Calculated properties

formula, space group, system, functional, remark, result, experimental value
RbScHBP2O9, #2, -, r2SCAN meta-GGA, -, average volume per atom 12.4 A^3/atom, "volume = 12.35 Å³/atom (293 K, diffraction)"
CaIr2Ga2(112) surface, #129, -, RPBE, -, adsorption energy of CO calculated with the RPBE functional -1.951 eV, -
SnMoO2, P3m1, -, rev-vdW-DF2, -, average volume per atom 13.5 A^3/atom, -
Sr4Ir6O19, #197, neutral vacancy on the O sublattice (VO), DFT (PBEsol), -, change in net spin moment caused by a single vacancy 0.00 μB, -
Pt5GaSi, P4/mmm, -, r2SCAN meta-GGA, -, magnetic moment per atom 0.00 μB/atom, -
ScFe2SiC, #63, -, r2SCAN meta-GGA, -, average volume per atom 12.4 A^3/atom, -
Ta4Nb3W(110) surface, #123, -, the study of adsorption in HSE06 (starting from r2SCAN's structures), -, CO adsorption energy (HSE06) -3.27 eV, -
ZnMn2S4(311) surface, #227, -, r2SCAN meta-GGA, -, specific surface energy 0.56 J m-2, -
La4Sb3S, #166, -, r2SCAN meta-GGA, -, magnetic moment per atom 0.00 μB/atom, -
Rb3PaSe4, #65, -, r2SCAN+rVV10, -, shear modulus of elasticity 15 GPa; Young's modulus E 38 GPa, -
LaTaON2, #69, -, HSE06 hybrid DFT, -, "HSE06 Fermi surface complexity factor for electrons 5.8; HSE06 conduction-band effective mass in the light-mass direction 0.21 mₑ; me* (HSE06, heaviest direction) 5.38 mₑ; minimum vertical separation between the two lowest conduction bands near the CBM (HSE06) 0.16 eV; assured Fermi surface complexity factor for electrons from HSE06 3.9; assured DOS mass md* for electrons from HSE06 0.84 mₑ", -
MgZr6N, #2, -, r2SCAN meta-GGA, -, shear modulus of elasticity 39 GPa; Young's modulus E 102 GPa, -
Ti2Ta3Mo4, #164, -, r2SCAN meta-GGA, -, shear modulus of elasticity 56 GPa; Young's modulus E 154 GPa, -
Cd2Zn2Te3Se, #35, -, r2SCAN meta-GGA, -, enthalpy of formation -0.60 eV atom⁻¹, -
ZnInAlTe4, I-4, -, HSE06 hybrid DFT, -, theoretical smallest valence-to-conduction band separation at the same k-point 1.91 eV; theoretical electronic band gap Eg with SOC included 1.61 eV, -
Zr2Ga3, #43, -, r2SCAN meta-GGA, -, calculated density 7.25 g cm⁻³; energy above the lowest-energy combination of other phases -3 meV/atom; crystal binding energy relative to isolated atoms 4.66 eV atom⁻¹; DOS at EF 0.46 per eV per atom, -
NiPt15Si24, #156, -, r2SCAN meta-GGA, -, enthalpy of formation -0.52 eV atom⁻¹, -
SrGa4O7, #15, Al interstitial defect (Al_i), r2SCAN meta-GGA, "with one Ga atom pushed out of its site, may include the filling of a band", single-Al insertion potential -0.06 V, -
Ca3Pt2Zn2P4, P-3m1, -, r2SCAN meta-GGA, -, enthalpy of formation -1.07 eV atom⁻¹, -
Hf2Pb, #140, -, r2SCAN meta-GGA, -, magnetic moment per atom 0.00 μB/atom, -
Ti2N, #162, -, r2SCAN meta-GGA, -, calculated density 4.99 g cm⁻³; energy above the lowest-energy combination of other phases 66 meV/atom; crystal binding energy relative to isolated atoms 6.11 eV atom⁻¹; DOS at EF 0.70 per eV per atom, Ti2N (P42/mnm): density = 4.913 g/cm³ (X-ray density)
BaYAgSe3, #63, -, r2SCAN+rVV10, -, average volume per atom 26.7 A^3/atom, volume = 26.36 Å³/atom (diffraction)
A15 Nb3Al(111) surface, #223, -, r2SCAN+rVV10, -, vacuum work function 3.93 eV, -
Na2CdGe2Se6, #9, -, r2SCAN+rVV10, -, average volume per atom 27.1 A^3/atom, "volume = 27.11 Å³/atom (296 K, diffraction)"
BaMnCuAs2, #119, -, r2SCAN meta-GGA, -, shear modulus of elasticity 30 GPa; Young's modulus E 77 GPa, -
BaW2O6, #12, start: r²SCAN, G0W0 from r2SCAN, -, minimum direct G0W0 band gap (r2SCAN starting point) 3.06 eV; r2SCAN-based G0W0 direct–fundamental gap difference 0.14 eV, -
EuPd3B(100) surface, #221, -, r2SCAN+rVV10, -, specific surface energy 1.40 J m-2, -
Th3AsN3, #160, -, r2SCAN+rVV10, -, average volume per atom 19.4 A^3/atom, -
PrNb2Ir2, I4/mmm, (103) surface, r2SCAN meta-GGA, -, specific surface energy 1.82 J m-2, -
Ag6PdF12, R-3, -, HSE06 hybrid DFT, -, theoretical electronic band gap 0.00 eV, -
Sc6O5, #12, -, r2SCAN+rVV10, -, bulk modulus K 170 GPa, -
NiZn15Sn16Sb16As16, #1, -, r2SCAN+rVV10, -, enthalpy of formation -0.14 eV atom⁻¹, -